Calculated properties

We ran DFT-r2SCAN on BaAg2SiO4 [I-42m] and found that its Vzz(Si) is 0.131 ×10²¹ V/m², its (Vxx − Vyy)/Vzz at the Si site is 0.00, its Vzz(O) is -4.69 ×10²¹ V/m², its (Vxx − Vyy)/Vzz at the O site is 0.40, its magnitude of CQ(O) is 2.90 MHz and its frequency of the uppermost O NQR line is 0.846 MHz. We ran DFT-r2SCAN on Al5 Fe4 Pd1 [#123] and found that its mean Bader atomic volume of iron is 17.9 Å3, its mean Bader atomic volume of palladium is 21.2 Å3 and its mean Bader atomic volume of aluminum is 6.8 Å3. We ran r2SCAN+rVV10 on Ba6 Bi2 N1 Sb1 [#14] and found that its mean atoms-in-molecules (AIM) charge on Ba is 1.24 e, its mean atoms-in-molecules (AIM) charge on Bi is -1.84 e, its mean atoms-in-molecules (AIM) charge on Sb is -1.85 e and its mean atoms-in-molecules (AIM) charge on N is -1.91 e. When P2 Ra3 S8 [#164] is calculated with DFT-HSE06, the calculated smallest valence-to-conduction band separation at the same k-point is 3.12 eV, the calculated E_gap with SO coupling is 3.12 eV and the calculated smallest direct gap including spin–orbit coupling (SOC) is 3.12 eV. When Bi2 Mg2 Pb1 [#164] is calculated with DFT-HSE06, the calculated band gap Eg is 0.66 eV. We ran DFT-r2SCAN on HgPdRh2O6 [Cmmm] and found that its real permittivity ε′ at 633 nm is 11 and its imaginary part of the dielectric function at 633 nm is 4.2. When Cr1 Mo2 Si6 [#21] is calculated with DFT-r2SCAN, the energy spacing of the two uppermost valence bands is 1.01 eV. When Rh2 Sc1 Ti1 [#123] is calculated with DFT-r2SCAN, the elastic shear modulus is 57.4 GPa, the elastic modulus (E) is 154 GPa, the lateral contraction ratio ν is 0.35, the density ρ is 7.89 g/cm³, the bulk modulus (K) is 167 GPa and the universal anisotropic index is 0.25. When Cr5 Ni1 S8 [#2] is calculated with DFT-r2SCAN, the formation energy from the elements is -0.96 eV per atom. We ran DFT-r2SCAN on S8 Sn1 Zr4 [#166] (remark: metallic, and in good metals electrons carry most of the heat) and found that its Pugh's ratio B/G is 1.42, its speed of sound (longitudinal) is 4.61 km/s, its shear sound velocity is 2.78 km/s, its mean acoustic wave velocity is 3.07 km/s, its θD is 317 K and its κph,min is 0.68 W m⁻¹ K⁻¹. When P2 Pt2 Sr1 Y1 [#164] is calculated with DFT-r2SCAN, the CIE L* is 71, the CIELAB a* is 2, the CIELAB yellow-blue coordinate b* is 16 and the C* (CIELAB color) is 16. We ran r2SCAN+rVV10 on C8H2O4Br4 [#12] and found that its energy spacing of the two uppermost valence bands is 0.40 eV. When silicon dioxide (SiO2) [#122] is calculated with DFT-HSE06, the calculated smallest valence-to-conduction band separation at the same k-point is 7.71 eV and the calculated E_gap with SO coupling is 7.71 eV. Measurements on SiO2 (P42/mnm) find an optical gap of 8.75 eV (single crystal, 290 K, optical absorption threshold). Measurements on SiO2 (phase not stated) find a band gap of 9.0 eV (300 K). When Rb2 Se4 Tl1 V1 [#121] is calculated with r2SCAN+rVV10, the vanadium 3d band centre (filled states only, valence band top at zero) is -1.66 eV, the 4p-projected electron count per Se site in the occupied bands is 4.7 and the selenium 4p band centre (filled states only, valence band top at zero) is -1.44 eV. When MgAg12In3 [P4/mmm] is calculated with DFT-r2SCAN, the mean atoms-in-molecules (AIM) charge on Mg is 1.57 e, the mean atoms-in-molecules (AIM) charge on Ag is -0.24 e and the mean atoms-in-molecules (AIM) charge on In is 0.43 e. When Am1 K3 O6 Ra2 [#12] is calculated with r2SCAN shifted to the HSE06 gap, the index of refraction at 589 nm almost perpendicular to the ab-plane is 1.89, the 589 nm refractive index along an indicatrix axis inclined at 6° to a is 1.96 and the n (E ∥ b, λ = 589 nm) is 1.97. When Hf2 K1 N3 [#63] is calculated with r2SCAN shifted to the HSE06 gap, the refractive index along the a axis at 589 nm is 2.57, the n (E ∥ b, λ = 589 nm) is 2.50 and the refractive index along the c axis at 589 nm is 2.85. When Gd1 Ge1 Pt1 [#62] is calculated with DFT-r2SCAN, the elastic tensor component C44 is 70.9 GPa, the elastic tensor component C55 is 60.7 GPa and the elastic tensor component C66 is 46.6 GPa. When Rb4N2Br3 [C2/c] is calculated with r2SCAN+rVV10, the distance to the convex hull is 51 meV atom⁻¹, the cohesive energy per atom is 3.28 eV per atom and the density ρ is 3.25 g/cm³. We ran DFT-r2SCAN on yttrium sesquisulfide (Y2S3) [#11] and found that its density-of-states mass of conduction electrons is 0.96 m₀, its effective conduction band density of states (300 K) is 2.4e+19 per cm³, its energy separation between the two lowest conduction bands is 0.51 eV, its hole effective mass is 0.82 m₀, its valence band DOS mass is 1.2 m₀ and its NV (300 K) is 3.4e+19 per cm³. When Cu3 Te2 [#99] is calculated with DFT-r2SCAN, the 3d-projected electron count per Cu site in the occupied bands is 9.8, the mean energy of the filled copper 3d states measured from the Fermi level is -2.98 eV, the 5s-projected electron count per Te site in the occupied bands is 1.9, the mean energy of the filled tellurium 5s states measured from the Fermi level is -11.79 eV, the 5p-projected electron count per Te site in the occupied bands is 4.6 and the mean energy of the filled tellurium 5p states measured from the Fermi level is -3.54 eV. When Fr1 I3 Ni1 [#194] is calculated with DFT-HSE06, the calculated band gap Eg is 2.63 eV. When As3 C3 Ta4 Zr2 [#15] is calculated with DFT-r2SCAN, the ρλ along the worst axis is 29.4 ×10⁻¹⁶ Ω m². We ran DFT-r2SCAN on Ca1 Ge1 Pt2 [#63] and found that its imaginary part of the interband dielectric function at 3 eV is 9.9 and its imaginary part of the interband dielectric function at 5 eV is 6.6.